DFT results

At the PET-MAD-S 1.6 (machine-learned potential) level, PdHfGe in P6₃mc shows a cell volume per atom of 17.3 Å³ per atom.

At the MACE-MPA-0 (machine-learned potential) level, ZrHf₃CN₂ in I4mm shows a cell volume per atom of 13.6 Å³ per atom.

According to DFT-PBEsol, CdMgSi₂Sb₂As₂ in C2 has a cell volume per atom of 26.4 Å³ per atom.

According to GFN1-xTB (tight binding), Ga₃InN₃As in Cm has a cell volume per atom of 15.8 Å³ per atom.

According to r2SCAN+D3(BJ)-ATM, CsOsF6 in R-3 (-1.5% uniaxial strain along [1-100]) has a cell volume per atom of 17.3 Å³ per atom.

Experiment gives CsYZnSe3 (Cmcm) a volume of 29.82 Å³/atom (153 K, diffraction). According to hybrid DFT (HSE06), CsYZnSe3 in Cmcm has a cell volume per atom of 30.9 Å³ per atom.

At the EAM (force field) level, AlAu2Cu9 in P-3m1 shows a cell volume per atom of 13.2 Å³ per atom.

At the hybrid DFT (HSE06) level, Au₂ScYGe₂ in P3m1 (+1.6% biaxial strain in the (0001) plane) shows a cell volume per atom of 20.1 Å³ per atom.

According to PET-OMAD-S (machine-learned potential), W₃Ta₅ in P4/mmm has a cell volume per atom of 16.8 Å³ per atom.

At the vdW-DF3-opt2 level, Be₄Pb₂S₃Se₃ in P3m1 shows a cell volume per atom of 21.0 Å³ per atom.

In the lab, FeV (Pm-3m) shows a volume of 12.32 Å³/atom (diffraction). At the DFT-PBEsol level, FeV in C2/c shows a cell volume per atom of 11.4 Å³ per atom.

According to PET-OMAD-S (machine-learned potential), Au2CdSiTe4 in I-42m has a cell volume per atom of 30.4 Å³ per atom.